Simulation summary

crystal & symmetry & system & theory & volume per atom [Å³ per atom] & experimental value \\
\hline
BSeCl & Amm2 & ε_[010] = -1%, uniaxial & DFT-LDA & 22.3 & - \\
rhombohedral Al4C3 & R-3m & +2% biaxial strain in the (10-10) plane & DFT (PBEsol) & 11.8 & unstrained Al4C3 (R-3m): volume 11.42 Å³/atom (diffraction) \\
γ′-NbCo$_3$ & - & - & N12 & 11.6 & - \\
SrCu$_4$P$_2$ & R-3m & - & hybrid DFT (HSE06) & 16.0 & - \\
fluorite-type NiSi$_2$ & - & - & GFN1-xTB (tight binding) & 15.0 & volume 13.17 Å³/atom (diffraction) \\
zinc-blende BP & - & - & DFT (r2SCAN) & 11.7 & volume 11.68 Å³/atom (diffraction) \\
Na$_2$ThCl$_6$ & P-31m & - & PET-OMat-S+D3(BJ) (machine-learned potential) & 28.2 & - \\
Ca$_3$Ga$_3$Ge$_2$SbO$_{14}$ & P321 & - & DFT (PBEsol) & 12.6 & - \\